First-principles data

When Sc2Ge2S5 (P-3m1) is calculated with rVV10, the elastic constant C44 is 13.86 GPa.
In experiments on MgTiO3 (R-3), the Debye temperature is 687 K (from elastic constants, from the density and sound velocities measured by Liebermann). In experiments on MgTiO3 (ilmenite structure, R-3), the longitudinal speed of sound is 8.38 km/s (polycrystal) and the transverse speed of sound is 4.49 km/s (polycrystal). When LiNbO3-type magnesium titanate is calculated with rigid-ion Morse (force field), the elastic constant C44 is 97.92 GPa, the highest zone-centre vibration of the computed cell is 822.0 cm⁻¹, the Poisson's ratio (Hill average) is 0.274, the longitudinal speed of sound in a polycrystal is 9.265 km/s, the transverse speed of sound in a polycrystal is 5.170 km/s and the elastic Debye temperature is 788.0 K.
When Mg2CdPr (#225) is calculated with PBE, the elastic constant C44 is 21.92 GPa, the largest spin moment on one atom is 2.138 μB, the energy of mixing from Mg3Pr and Cd3Pr in the Fm-3m structure is -24.88 meV/atom, the Poisson's ratio (Hill average) is 0.290, the longitudinal speed of sound in a polycrystal is 3.445 km/s and the transverse speed of sound in a polycrystal is 1.873 km/s.
We ran PET-OMat-S (machine-learned potential) on Zr3WO8 (P-4m2) and found that its elastic constant C44 is 56.92 GPa, its highest zone-centre vibration of the computed cell is 648.8 cm⁻¹, its Poisson's ratio (Hill average) is 0.281, its longitudinal speed of sound in a polycrystal is 6.554 km/s, its transverse speed of sound in a polycrystal is 3.615 km/s and its elastic Debye temperature is 535.7 K.